* cubic silver(I) oxide [Pn3̄m, cubic], -1.6% equibiaxial strain in (001): MACE-MPA-0+D3(BJ) (machine-learned potential) (remark: without LO-TO splitting) highest Γ-point phonon frequency 530 1/cm; vs experiment: unstrained Ag2O (Pn-3m): highest zone-centre phonon 540 cm⁻¹ (powder, 300 K, far-infrared absorption)
* Ti2Si3C5 [P3m1], +2.4% uniaxial strain along [1-100]: PBE a-axis length 3.234 Å, lattice parameter c 13.12 Å, density 3.404 g/cm³, mean NN distance 1.934 Å, shortest C–neighbor distance in the first coordination shell 1.867 Å, distance from C to its farthest first-shell neighbor 2.099 Å